First-principles data

BaLaCd2Ge2 in P-3m1 by r2SCAN → volume 28.2 Å³/atom
NaTi2(AsO4)3 in R-3c by r2SCAN → volume 14.0 Å³/atom
orthorhombic TlBaI3 (thallium barium iodide) in Cmcm by r2SCAN+rVV10 → volume 45.8 Å³/atom
triclinic LiBrO3·H2O in P1 by vdW-DF3-opt2 → volume 11.5 Å³/atom
BaZnPF in P4/nmm by r2SCAN → volume 20.4 Å³/atom [lab value: volume 20.42 Å³/atom (293 K, diffraction)]
orthorhombic Ti2N2IBr in Pmm2 by r2SCAN+D4 → volume 19.7 Å³/atom
cubic intermetallic YMg3Au4 in Im-3m by PBE → volume 19.8 Å³/atom
rhombohedral AlSiTe in R-3m by r2SCAN+rVV10 → volume 27.1 Å³/atom
cubic intermetallic LiMg2Ir in Fm-3m by LDA → volume 15.1 Å³/atom
trigonal Hf3Hg2B4 (hafnium mercury boride) in P-3m1 by r2SCAN+rVV10 → volume 13.5 Å³/atom
H5IO3 in P21 by r2SCAN+D4 → volume 11.5 Å³/atom
Lu2CuSi3 in Imm2 by r2SCAN → volume 17.6 Å³/atom